Simulation summary

With vdW-DF-C09, we obtain for Zn₂MgO₃ (space group #156) (at p = 10 GPa) a volume of 11.2 Å3/atom. With evGW@r²SCAN, we obtain for Al₂GaIn₃As₆ (space group #115) a calculated E_gap of 1.33 eV. With hybrid DFT (HSE06), we obtain for BiAgOSe (space group #129) ((110)-plane biaxial strain: +3%, cell clamped out of plane) a lowest ω_opt(Γ) (< 0 if imaginary) of -57.43 cm⁻¹. Calculations on ZnPtSr₂N (space group #123) (fixed Sr₂NiZnN cell) with rev-vdW-DF2 yield a calculated E_gap of 0.00 eV. With DFT-PBEsol, we obtain for Ni₂Sr₂Si₅Ge (space group #38) (at p = 4 GPa) a density of states within about 0.2 eV of the Fermi energy of 0.293 states/eV per atom. Calculations on In₆AuAg₂Ni₃ (space group #148) with PET-OMat-S (machine-learned potential) yield a polycrystalline transverse sound velocity of 1.560 km s⁻¹ and a Debye temperature (elastic) of 190.6 K. Calculations on Heusler SnPd₂Hf ((001) biaxial strain, ε = +0.8%) with r²SCAN+D3(BJ)+SOC yield a density of states within about 0.2 eV of the Fermi energy of 0.372 states/eV per atom, an average electron speed at the Fermi level of 5.517 10⁵ m/s, an energy difference ΔE with respect to the unstrained lattice of -0.289 meV/atom and a direction-averaged in-plane stress σ_ip (positive for tension) of -0.233 GPa. With hybrid DFT (HSE06), we obtain for W3Pt (space group P2/m) a volume of 15.7 Å3/atom. With rVV10, we obtain for AuOCl (space group #2) a volume of 18.7 Å3/atom. As measured, AuOCl (R-3) has a volume of 18.98 Å³/atom (diffraction). With DFT (r2SCAN), we obtain for Cs3RbAu2P2 (space group Pm) (+3% biaxial strain in the (001) plane) a calculated smallest direct gap of 1.127 eV. With vdW-DF3-opt2, we obtain for Sr2TiSnO6 (space group I4/m) a volume of 12.7 Å3/atom. Calculations on Ga₃AlPd₄ (space group #229) with hybrid DFT (HSE06) yield a formation energy per atom of -0.81 eV atom⁻¹. With HISS, we obtain for B4P2AsSb (space group P-4m2) a conduction-band effective mass of 0.30 m_0. Calculations on RhAcH₆ (space group #166) with sX-LDA yield a calculated smallest direct gap of 2.860 eV. With hybrid DFT (HSE06), we obtain for La2Mn2O3S2 (space group I4/mmm) a calculated smallest direct gap of 3.086 eV and a maximum site-projected spin moment of 4.206 Bohr magnetons. With WC, we obtain for In₂Cu₂Co (space group #156) (fixed CoAu₂In₂ cell) a total magnetic moment per atom of 0.23 μB/atom. With DFT (r2SCAN), we obtain for NbNi3Al4 (space group Pm) a formation energy per atom of -0.43 eV atom⁻¹. Calculations on GaIn₅As₆ (space group #115) with DFT-PBEsol yield a volume of 27.3 Å3/atom. Calculations on ScBiSeTe₂ (space group #166) with DD-RSH-CAM+SOC yield a calculated E_gap of 0.15 eV. Calculations on MgBe2SeS2 (space group Cc) (-2.4% uniaxial strain along [001]) with DFT-PBEsol (remark: without LO-TO splitting) yield an ω_max(Γ) of 567 cm⁻¹. With DFT-PBEsol, we obtain for Si₃C (space group #115) ((001) biaxial strain, ε = +0.8%) (remark: doubtful) a room-temperature resistivity of 55.2 uOhm cm. Calculations on PdAuIn2 (space group P4/mmm) (at 15 GPa) with vdW-DF3-opt2 yield a volume of 16.9 Å3/atom. With r²SCAN-L, we obtain for Al₃PtTi₂ (space group #156) a density of states within about 0.2 eV of the Fermi energy of 0.591 states/eV per atom. With DFT-PBEsol, we obtain for AlGaN₂ (space group #156) (at p = 9 GPa) a hole eff. mass (directional harmonic avg.) of 0.713 m_0. With vdW-DF-cx, we obtain for Sn₂Zr₃HfN₂ (space group #156) a calculated E_gap of 0.00 eV. Calculations on Cu₂ZnAu₆ (space group #2) with PET-MAD-S 1.6 (machine-learned potential) yield a formation energy per atom of -0.09 eV atom⁻¹. With hybrid DFT (HSE06), we obtain for AlGaSc₂N₄ (space group #156) (remark: doubtful) a hole eff. mass (directional harmonic avg.) of 3.552 m_0. With DFT (r2SCAN), we obtain for GaIn₅As₂Sb₄ (space group #5) ((001) biaxial strain, ε = +1.5%) an energy difference ΔE with respect to the unstrained lattice of 3.705 meV/atom and a direction-averaged in-plane stress σ_ip (positive for tension) of 1.232 GPa. Calculations on AlTe (space group P63/mmc) with PBEsol+D3(BJ) (remark: doubtful: it includes the strain energy of another functional's geometry) yield a relative energy vs. the R3m polymorph of 188.5 meV/atom. Calculations on SiC (space group C2/m) (-1.2% uniaxial strain along [100]) with GFN1-xTB (tight binding) yield a lowest ω_opt(Γ) (< 0 if imaginary) of 206.5 cm⁻¹. Calculations on SrCaMgGa (space group F-43m) with DFT (LDA) yield a volume of 27.2 Å3/atom. Calculations on PtLa₂S (space group #166) with hybrid DFT (HSE06) yield a formation energy per atom of -1.73 eV atom⁻¹.